First-principles data

[r2SCAN] scheelite-type CaMoO4: volume per atom = 12.9 A^3/atom; vs measured: volume 12.98 Å³/atom (diffraction)
[an independent-particle absorption spectrum (r²SCAN, shifted to G0W0's gap)] barium tin hydride (Ba3SnH2) (#63), gap: G0W0, wavelength: 1064, thickness: 500: calculated energy of the absorption threshold above the fundamental gap = 0.01 eV, variation of the optical absorption onset with polarisation = 0.69 eV, linear absorption coefficient at a wavelength of 1064 nm = 2.12 per μm, theoretical maximum solar cell efficiency for a film 500 nm thick = 16.2 %, real part of the complex refractive index at 1064 nm = 3.89, optical birefringence at 1064 nm = 1.034
[r²SCAN+rVV10] As1 Si1 Te2 Zr2 (#115): magnetic moment = 0.00 Bohr magnetons per atom
[r²SCAN+rVV10] barium mercury tin sulfide (BaHgSnS4) (#40): density ρ = 4.97 g/cm^3, energy above the lowest-energy combination of other phases = 4 meV/atom, E_coh = 3.72 eV/atom; vs measured: BaHgSnS4 (phase not stated): density 4.96 g/cm³ (orthorhombic, experimental density)
[r2SCAN] CsSn2Br5 (I4/mcm): volume per atom = 36.0 A^3/atom; vs measured: volume 34.36 Å³/atom (diffraction)
[r2SCAN] strontium nickel zirconium oxide (Sr2NiZrO6) (#148): heat of formation = -2.72 eV/atom
[PBEsol] Sr3SnGeN2 (P21/m): ħω_p (minimum over directions) = 0.52 eV, ħω_p (largest principal component) = 4.56 eV, square root of the Fermi-surface average of v_F² = 5.53 10⁵ m/s, resistivity × mean free path (ρλ) = 38.9 10⁻¹⁶ Ω m², ρλ along the best axis = 13.6 10⁻¹⁶ Ω m², resistivity × electron MFP, worst axis = 924.3 10⁻¹⁶ Ω m²
[r2SCAN] Ni-Pt-Cu-Ga compound NiPtCuGa (#129): density ρ = 12.71 g/cm^3, energy above the lowest-energy combination of other phases = 22 meV/atom, E_coh = 4.64 eV/atom, N(E_F) = 0.32 per eV per atom
[full matrix elements in PBEsol, on HSE06's bands] SbSeI (P3m1), carriers: electrons: electron mobility calculated with full electron–phonon matrix elements = 69 cm²/Vs
[the Bethe-Salpeter equation (on r²SCAN's bands)] potassium beryllium chloride (KBeCl3) (#155), gap: G0W0: E_b^BSE (lowest singlet exciton) = 2.472 eV, E(first bright exciton) − E(S_1) = 490 meV, total oscillator strength of the lowest bright exciton = 0.14 per nm³, f_osc (first bright exciton, optimal polarization) = 0.2 per nm³, ΔE_ST = 146.3 meV
[r²SCAN+rVV10] BaSnTeS (P4mm): volume per atom = 34.5 A^3/atom
[r2SCAN] rock salt TaO: heat of formation = -0.97 eV/atom
[r²SCAN+U] perovskite KCoF3: density ρ = 3.83 g/cm^3, energy above the lowest-energy combination of other phases = -28 meV/atom; vs measured: density 3.821 g/cm³ (cubic perovskite, 298 K, X-ray density)
[r²SCAN with spin-orbit coupling] SnSbTe (P-3m1): signed inversion gap at the r2SCAN level (positive if normal, negative if inverted) = -0.75 eV
[r²SCAN+rVV10] calcium bismuth selenide (CaBi2Se4) (#119): heat of formation = -0.86 eV/atom
[PBEsol] F2 O1 Sc1 Tl1 (#123): volume per atom = 14.5 A^3/atom
[phonons alone in PBEsol, at 300 K] H1 Ni1 P1 Sc1 (#187): electron mean free path λ (300 K) = 7.5 nm
[r²SCAN+rVV10] NaWO3(OH)·H2O (#4): heat of formation = -1.75 eV/atom
[r²SCAN, of the electrons alone, at long wavelengths] Cd1 S4 Sb2 (#166): birefringence magnitude = 0.840, real part of the refractive index = 3.517
[HSE06] K2Mg(CO3)2 (R-3m): magnetic moment = 0.00 Bohr magnetons per atom
[PBEsol with the coupling to phonons] Pd-Hg-Cd compound PdHgCd2 (#139): electronic heat capacity coefficient γ_el = 3.78 mJ/(mol K²)
[r²SCAN+rVV10] Ag2 Cd1 Ge1 S4 (#33): volume per atom = 22.7 A^3/atom
[r2SCAN] La-Th compound LaTh2 (#139): heat of formation = 0.04 eV/atom
[PBEsol] Ni3Be2Si2 (R-3m): volume per atom = 10.4 A^3/atom
[r2SCAN] TlSbSe2 (R-3m): volume per atom = 28.8 A^3/atom; vs measured: TlSbSe2 (Cmmm): volume 28.21 Å³/atom (diffraction)
[r2SCAN] Ti2GeC MAX phase (#194): volume per atom = 13.3 A^3/atom
[r2SCAN] P2 Rh1 Si2 (#14), element: Rh: avg. screening shift (Rh 3d5/2) = 0.66 eV
[r2SCAN] potassium aluminum germanide (KAl2Ge) (#129): magnetic moment = 0.00 Bohr magnetons per atom
[HSE06] calcium zinc oxide (CaZn4O5) (#82): calculated direct gap E_g^dir = 3.06 eV
[PBEsol] potassium barium phosphide (K6Ba3P4) (#160): density ρ = 3.08 g/cm^3
[r2SCAN] Ba-Cu-Ga compound BaCuGa (#187): volume per atom = 26.8 A^3/atom
[rev-vdW-DF2] palladium platinum iodide (PdPtI8) (#47): calculated E_g = 0.00 eV